Computed values

Al8Rh7Co [No. 227], two solute atoms far from each other by r2SCAN+rVV10 → electronic density of states near the Fermi level (within about 0.4 eV) 0.315 states/eV per atom, pair interaction energy E_int (negative values indicate attraction) 0.017 eV
ordered Zr0.5Ti0.5SeTe [No. 6], nanosheet, thickness of 2 layers by vdW-DF2 → work function φ 5.33 eV
MnCoP6 [C2/m], neutral P vacancy (site 2 of 4), 32-atom cell by r2SCAN → electronic density of states near the Fermi level (within about 0.4 eV) 0.261 states/eV per atom, spin polarisation in the vicinity of the Fermi level -72.43 %, total spin moment per cell 6.958 Bohr magnetons, largest atomic spin magnetic moment 2.841 Bohr magnetons
ordered Zr0.25Ti0.75Sb0.5P0.5 [No. 156], neutral Ti-site vacancy (VTi) (site 2 of 3), supercell of 32 atoms by MS-PBEl → electronic density of states near the Fermi level (within about 0.4 eV) 0.522 states/eV per atom
Cd3Pb3S4Se2 [No. 8], neutral Pb-site vacancy (VPb) (site 1 of 3), 36-atom host supercell, chemical potentials taken from the elemental phases by r2SCAN+SOC (remark: doubtful: it includes the strain energy of another functional's geometry) → energy of formation 2.18 eV
Pt3Y7 [No. 186], neutral C in an interstitial position (C(i)), supercell of 40 atoms by r2SCAN → max. displacement of host atoms 0.190 Å
(110) L21 AlCo2Zr surface, 4.2 Å thick film by PBEsol → work function φ 3.98 eV
zinc-blende CdSe [F-43m] by r2SCAN → CBM effective mass 0.09 m0 [lab value: CdSe (F-43m): electron mass = 0.119 m_e (film, doped, 10.5 nm, 4.2 K, cyclotron resonance)]